Calculated properties

Calculations on Na2La2NCl5 [#139] with HSE06+D3(BJ) yield a calculated band gap of 0.54 eV. Calculations on BaSrRu2Rh4In8 [#10] with HISS+SOC yield a mean density of states in a window of roughly ±0.4 eV centred on EF of 0.403 states/eV per atom. Calculations on ordered Ta0.1Nb0.9 [#123] (+2% isotropic strain within the (001) plane) with LAK (remark: doubtful: the k-mesh, or the interpolation on it, may be too coarse) yield a mean density of states in a window of roughly ±0.2 eV centred on EF of 1.497 states/eV per atom. Calculations on WMo4C3 [#140] with PET-MAD-S 1.6 (machine-learned potential) yield a volume of 11.4 Å³ per atom. With rVV10, we obtain for Zr2InN [#194] (uniaxial strain ∥ [0001]: +1%) a volume of 18.0 Å³ per atom. Calculations on TiSn3SSe7 [#6] (-1.6% isotropic strain within the (001) plane) with rev-vdW-DF2 yield a calculated band gap of 0.00 eV. With rMS-RPBEl, we obtain for V2NiAl2B2 [#65] (-3% isotropic strain within the (001) plane) a mean density of states in a window of roughly ±0.2 eV centred on EF of 0.581 states/eV per atom. Calculations on wurtzite zinc(II) sulfide [#186] (+1.5% isotropic strain within the (11-20) plane) with DFT (PBEsol) yield a volume of 19.6 Å³ per atom. As measured, unstrained ZnS (P63mc) has a volume of 19.81 Å³/atom (diffraction). With OFR2, we obtain for Pb2MgNSb [#123] a calculated band gap of 0.00 eV. With DFT (r2SCAN), we obtain for Nb3MoAl2C2 [#156] a volumetric mass density of 6.612 g/cm³, a mean nearest-neighbour distance of 2.325 Å, a cell length a of 3.088 Å, a unit-cell parameter c of 13.77 Å and an average nearest-neighbor distance at the 3-coordinate Mo site of 2.117 Å. With hybrid DFT (HSE06), we obtain for Ta3Si [I-4] a volume of 16.8 Å³ per atom. Calculations on SrHOBr [#12] with PBEsol+D3(BJ) yield a calculated band gap of 4.22 eV. With HISS, we obtain for Cd3Hg2STe4 [#160] a calculated lowest direct bandgap of 0.946 eV and a hole effective mass (harmonic mean over directions) of 0.176 m_e. Calculations on FeIr4In3 [P4/mmm] (on the lattice of FeIr4Al3) with r2SCAN+SOC yield a total magnetic moment per atom of 0.52 Bohr magnetons per atom. With DFT (r2SCAN), we obtain for RuRh2CoAl4 [#166] a ΔEf of -0.94 eV/atom. Calculations on HfTiMo2O10 [#2] (uniaxial strain ∥ [001]: +0.8%) with DFT (r2SCAN) (remark: doubtful) yield a hole effective mass (harmonic mean over directions) of 0.657 m_e. With hybrid DFT (HSE06), we obtain for Ni2GaSnAl [#10] a mean density of states in a window of roughly ±0.4 eV centred on EF of 0.183 states/eV per atom. With vdW-DF-C09, we obtain for LiLa2NbO6 [#14] (+2.4% isotropic strain within the (001) plane) a calculated lowest direct bandgap of 3.517 eV. With PET-MAD-S 1.6 (machine-learned potential), we obtain for ordered Hg0.75Zn0.25Se [#38] a volume of 27.9 Å³ per atom. With EAM (force field), we obtain for ZrFeCo4 [#216] a G_Hill of 71.97 GPa, a modulus of elasticity (Hill average) of 192.2 GPa, a C11 of 264.2 GPa, a C12 of 159.4 GPa, a C44 of 89.03 GPa and a Poisson's ratio (Hill) of 0.335. With DFT (r2SCAN), we obtain for CoCu3Al4 [#123] a mean density of states in a window of roughly ±0.2 eV centred on EF of 0.198 states/eV per atom, a spin polarization near EF of 14.79 % and a maximum local spin moment of 0.830 μB. Calculations on chalcopyrite AgGaSe2 [I-42d] (+2.25% shear strain between [001] and [110]) with DFT (PBEsol) yield an energy at which optical absorption first reaches 10 per micrometre of 1.778 eV, a 589 nm reflectivity of 35.13 %, a refractive index n (λ = 589 nm) of 3.578, a k at 589 nm of 1.052, a refractive index n (λ = 193 nm) of 1.844 and a k at 193 nm of 2.111. In the lab, unstrained AgGaSe2 (chalcopyrite, I-42d) shows a refractive index of 2.57. Calculations on WVSTe3 [#156] with rev-vdW-DF2 yield a ΔEf of -0.34 eV/atom. With OFR2, we obtain for Ba3RuFe2O9 [P-3m1] a total magnetic moment per atom of 0.68 Bohr magnetons per atom.